According to PET-OMat-S (machine-learned potential), InAl4AsPSb3 in Cm has an energy of formation of -0.25 eV per atom.
According to HSE06+D3, NiO2 in P63mc (+1.5% biaxial strain in the (0001) plane) (remark: without LO-TO splitting) has a top optical phonon of 700 cm⁻¹.
At the DFT (LDA) level, ZrZn2Ge in P4/mmm shows an energy of formation of -0.46 eV per atom.
According to DFT (LDA), TaNi3Al2 in P4/mmm has a density of states within about 0.2 eV of the Fermi level of 0.632 states/eV per atom.
At the DFT-PBEsol level, BaYAgSTeSe in Cmc21 shows an energy of formation of -1.53 eV per atom.
According to TASK, ZnTe in P63mc has a computed band gap of 2.54 eV. As measured, ZnTe (F-43m) has a band gap of 2.3 eV (300 K).
At the DFT (r2SCAN) level, InGa5As3Sb3 in P3m1 (biaxially strained by +2.4% in the (0001) plane) shows a lowest optical phonon at the zone centre (negative if imaginary) of 32.18 cm⁻¹.
At the DFT-PBEsol level, LiTiRuAs in F-43m shows a lowest optical phonon at the zone centre (negative if imaginary) of 203.3 cm⁻¹, a mean electronic relative permittivity of 20.63, a long-wavelength refractive index (mean over directions) of 4.542 and a birefringence (extraordinary less ordinary index) of 0.000.
According to optB86b-vdW, HfZrS3Te in P3m1 (-0.75% biaxial strain in the (0001) plane) has a density of states within about 0.2 eV of the Fermi level of 0.251 states/eV per atom, an energy relative to the unstrained cell of 1.030 meV/atom and a mean in-plane stress, positive in tension of -0.941 GPa.
According to SevenNet-0 (machine-learned potential), NiCuAl2 in Cm has a bulk modulus of 136 GPa.
At the hybrid DFT (HSE06) level, CoPS in Pmn21 (+2% strain applied along the [100] axis) shows a lattice constant a of 3.435 Å, a lattice constant b of 4.388 Å, a lattice constant c of 5.371 Å, a density of 5.004 g/cm³, a mean distance to the nearest neighbour of 2.177 Å and a shortest distance from P to its first shell of neighbours of 2.154 Å. Measurements on unstrained CoPS (pyrite-type derivative, tetragonal) find a density of 5.08 g/cm³ (298 K, X-ray density).
At the DFT-PBEsol level, CaIn2O4 in Fd-3m shows a static permittivity of 9.9.
At the DFT-PBEsol level, SnHfGe2O7 in C2 shows a volume of 13.6 Å³ per atom.
At the PET-OMat-S+D3(BJ) (machine-learned potential) level, CdP2 in Pna21 shows a mean lattice thermal conductivity at 300 K of 6.860 W/(m K) and a mean lattice thermal conductivity at 300 K with a single isotope of each element of 7.008 W/(m K). Experimentally, CdP2 (P43212) has a thermal conductivity of 15 W/(m K) (single crystal, 300 K).
At the MACE-MPA-0 (machine-learned potential) level, Ca2PtGaO6 in R-3 shows a volume of 11.8 Å³ per atom.
According to DFT-PBEsol, Hg3S2Se in Imm2 has a shear modulus (Hill average) of 15.21 GPa, a Young's modulus (Hill average) of 41.90 GPa, a Poisson's ratio (Hill average) of 0.378, a longitudinal speed of sound in a polycrystal of 3.152 km/s, a transverse speed of sound in a polycrystal of 1.397 km/s and an elastic Debye temperature of 157.5 K.